Nb₁₂Fe₂PdRu [Fm3̄] was studied in r2SCAN, where its atomic volume equals 16.7 Å^3/atom.

Within r2SCAN+D3(BJ), Hg2SrZnO4 [P2/m] is found to have an atomic volume of 16.2 Å^3/atom.

Within HISS, VRuTe₃ [R3̄] (remark: doubtful) is found to have an atomic volume of 24.0 Å^3/atom.

CsBeBr3 [Cmc21] was studied in r2SCAN, where its atomic volume equals 33.7 Å^3/atom.

Ca₄SnP [P4/mmm] was studied in PBEsol, where its atomic volume equals 30.0 Å^3/atom.

VAlO3 [P21/m] was studied in r2SCAN+D3(BJ) (remark: not the ground state), where its atomic volume equals 10.7 Å^3/atom.

Within r2SCAN, Y₄Pd₂Ag [R3̄m] is found to have an atomic volume of 24.6 Å^3/atom.

Within PBEsol, Nb2CrMn [Fm-3m] is found to have an atomic volume of 14.1 Å^3/atom.

Within PBEsol, AgCu₉ [P4/m] is found to have an atomic volume of 11.9 Å^3/atom.

Within N12, Mg₆STe₅ [C2/m] is found to have an atomic volume of 23.9 Å^3/atom.

Within PET-OMat-S (machine-learned potential), Y₈Ir₆CuAu [I4/mmm] is found to have an atomic volume of 20.7 Å^3/atom.

Nb₂Rh [I4/mcm] was studied in PET-MAD-S 1.6 (machine-learned potential), where its atomic volume equals 17.2 Å^3/atom.

MgPdGa [Pnma] was studied in MACE-MPA-0 (machine-learned potential) (remark: doubtful: it relaxed to a cell whose proportions differ from the given one's by over 8%), where its atomic volume equals 17.2 Å^3/atom.

NaCl-type PuSb was studied in OFR2, where its atomic volume equals 29.6 Å^3/atom. Experiment gives PuSb (Fm-3m) a volume of 30.15 Å³/atom (diffraction).

Within PET-OMAD-S (machine-learned potential), Sr₃Zn₆Ga₃PbGe₂ [Fmm2] is found to have an atomic volume of 20.6 Å^3/atom.

Ba₂PtCuZn₆ [R3̄m] was studied in PBEsol, where its atomic volume equals 21.2 Å^3/atom.